Calculated properties

Q: What does r²SCAN give for Th2Sc2CN3 (#166)?
A: The theoretical band-gap energy is 0.00 eV.

Q: What does NEVPT2 give for Hg3Cu6As4S12 (#146)?
A: The position of the ⁴A_2(⁴F) → ⁴T_1(⁴F) band of Co²⁺ is 0.8 eV.

Q: What does r²SCAN give for Ca15Ge9O32 (#1)?
A: The theoretical band-gap energy is 2.99 eV.

Q: What does r²SCAN+U+rVV10 give for V2NbTiO9F (#85)?
A: The compression modulus is 55 GPa.

Q: What does r²SCAN give for alpha-Ti4Bi2O11?
A: The density is 6.24 g/cc, the energy above the convex hull of competing phases is -5 meV per atom and the cohesive energy per atom is 5.96 eV per atom.
Experimentally, Ti4Bi2O11 (C2/c) has a density of 6.1 g/cm³ (single crystal, pycnometric).

Task: estimate the r²SCAN result for Fe2MgO4 (#74) (elements: metals).
Answer: energy cost of the most favourable interchange of two atoms of different species 0.05 eV

Q: What does r²SCAN give for Hf3TaRu4 (Im-3m)?
A: The theoretical band-gap energy is 0.00 eV.

Q: What does r²SCAN+rVV10 give for the (110) face of SnInPt (#216)?
A: The surface energy per unit area is 1.12 J m⁻².

Task: estimate the r²SCAN result for Mg5K2B4N8 (#15).
Answer: compression modulus 51 GPa

Q: What does r²SCAN give for Ag3AsO4 (#218)?
A: The volume is 14.5 Å³ per atom.
When Ag3AsO4 (P-43n) is measured, the volume is 14.31 Å³/atom (diffraction).

Q: What does r²SCAN+rVV10 give for the (110) face of Zn4CaSe5 (#198)?
A: The surface energy per unit area is 0.54 J m⁻².

Q: What does a learned potential, on a structure that the potential relaxed and DFT didn't give for W9C8O2 (#166)?
A: The equilibrium volume V0 from ML force field relaxation only (no DFT relaxation) is 10.46 Å³ per atom, the MLIP formation energy (MLIP-relaxed structure, no DFT relaxation) is -0.468 eV per atom and the MLP-predicted formation energy with respect to competing phases for a structure relaxed by the MLP only, without DFT is 17 meV per atom.

Task: estimate the r²SCAN result for the (100) surface of Ag24PdS7Br8 (P-1) (remark: perhaps lowered by a distortion).
Answer: surface energy per unit area 0.15 J m⁻²

Task: estimate the HSE06 result for InZnAsTe (#160).
Answer: theoretical band-gap energy 1.02 eV

Q: What does r²SCAN give for Pd13Ir3Sb16 (#164)?
A: The volume is 20.4 Å³ per atom.

Q: What does HSE06 give for CsSiF5 (C2)?
A: The theoretical band-gap energy is 7.98 eV.